monoclinic CsAuTeSe2 (space group C2/m)
functional: r2SCAN+rVV10
bulk modulus B: 17 GPa

hexagonal sodium carbide NaC6 (space group P6/mmm)
functional: DFT (r2SCAN)
bulk modulus B: 128 GPa

cubic titanium nickel silicide TiNi6Si (space group Fm-3m)
functional: DFT (r2SCAN)
bulk modulus B: 225 GPa

orthorhombic titanium cobalt arsenide TiCoAs (space group Pnma)
functional: DFT (r2SCAN)
bulk modulus B: 194 GPa

hexagonal La3ZnAlSeS6 (space group P6_3)
functional: r2SCAN+rVV10
bulk modulus B: 55 GPa

rhombohedral lutetium bismuth oxide LuBiO2 (space group R-3m)
functional: DFT (r2SCAN)
bulk modulus B: 121 GPa

orthorhombic intermetallic NbPt (space group Pmmm)
functional: DFT (r2SCAN)
bulk modulus B: 231 GPa

orthorhombic KNaThIn2Pb3 (space group Pmm2)
functional: DFT (r2SCAN)
bulk modulus B: 36 GPa

rhombohedral CdAlSbSe (space group R3m)
functional: DFT (r2SCAN)
bulk modulus B: 53 GPa

tetragonal barium scandium ruthenium antimonide BaSc4Ru3Sb (space group P4/nmm)
functional: DFT (r2SCAN)
bulk modulus B: 59 GPa

tetragonal KSr2Nb3Ru8Sn5 (space group P4/mmm)
functional: r2SCAN+rVV10
bulk modulus B: 51 GPa

WNiPt (space group P21/m)
functional: DFT (r2SCAN)
bulk modulus B: 293 GPa

orthorhombic ordered ZrGe0.5Si0.5Se (space group Immm)
functional: DFT (r2SCAN)
bulk modulus B: 110 GPa

Tl3In3Al2S8 (space group Cc)
functional: r2SCAN+rVV10
bulk modulus B: 28 GPa

monoclinic intermetallic Fe2Pd5 (space group C2/c)
functional: DFT (r2SCAN)
bulk modulus B: 174 GPa

hexagonal Al4SiC4
functional: r2SCAN+rVV10
bulk modulus B: 182 GPa
measured: bulk modulus = 182 GPa (powder, 295 K, energy-dispersive synchrotron X-ray diffraction to 6 GPa)

rhombohedral ordered OsGe0.25Si0.75 (space group R-3m)
functional: DFT (r2SCAN)
bulk modulus B: 303 GPa

orthorhombic intermetallic Zr5Pt2In4 (space group Pbam)
functional: DFT (r2SCAN)
bulk modulus B: 119 GPa

hexagonal silver tantalum sulfide AgTa4S8 (space group P6_3/mmc)
functional: DFT (r2SCAN)
bulk modulus B: 59 GPa

rhombohedral hafnium titanium silicide Hf18Ti19Si17 (space group R3m)
functional: DFT (r2SCAN)
bulk modulus B: 146 GPa

cubic intermetallic Ti6PdAu (space group Pm-3)
functional: DFT (PBEsol)
bulk modulus B: 152 GPa

monoclinic zirconium tantalum tungsten carbide ZrTaWC3 (space group C2/m)
functional: DFT (r2SCAN)
bulk modulus B: 316 GPa

SrNd2Ga2O7 (space group Cmcm)
functional: DFT (r2SCAN)
bulk modulus B: 166 GPa

triclinic iron germanide FeGe3 (space group P-1)
functional: DFT (r2SCAN)
bulk modulus B: 79 GPa

monoclinic Ti12O23(O2) (space group Cm)
functional: DFT (r2SCAN)
bulk modulus B: 188 GPa

orthorhombic cesium zinc selenide Cs4ZnSe3 (space group Pnma)
functional: r2SCAN+rVV10
bulk modulus B: 16 GPa

NiO (space group I4/m)
functional: r2SCAN+U
bulk modulus B: 92 GPa
measured: NiO (bunsenite, Fm-3m): bulk modulus = 199 GPa (298 K, isothermal)

tetragonal aluminum zirconium telluride AlZrTe (space group P4/nmm)
functional: r2SCAN+rVV10
bulk modulus B: 90 GPa

tetragonal strontium magnesium ruthenium silicide SrMgRuSi2 (space group P4/nmm)
functional: DFT (PBEsol)
bulk modulus B: 88 GPa

trigonal In8W7Se15S7 (space group P3)
functional: DFT (r2SCAN)
bulk modulus B: 25 GPa

tetragonal La2SiO3S2 (space group I4/m)
functional: DFT (r2SCAN)
bulk modulus B: 96 GPa

orthorhombic thallium tantalum sulfide TlTa2S4 (space group Pmc2_1)
functional: DFT (r2SCAN)
bulk modulus B: 58 GPa